First-principles data

r2SCAN predicts that CuAgSn (P4/nmm) (on the lattice of CuInSn) has a calculated VBM–CBM gap of 0.0 eV.
r2SCANh gives tetragonal yttrium oxide fluoride a calculated VBM–CBM gap of 6.4 eV. In experiments on YOF (R-3m), the band gap is 7.2 eV (powder).
HSE06 gives InO₈SbV₂ (P2) a crystal density of 3.246 g/cm³, a mean nearest-neighbour (NN) spacing of 1.747 Å, a lattice constant a of 5.524 Å, a b-axis lattice constant of 6.746 Å, a c-axis lattice parameter of 6.408 Å and a ∠(a, c) of the conventional cell of 92.10 °.
PBEsol+DMFT predicts that MoSi₆TaW (Fmm2) has a highest long-lived on-site d-electron moment in the paramagnetic (PM) phase of 0.034 μB, a largest instantaneous d-shell magnetic moment of 1.692 μB and an effective mass enhancement of 1.025.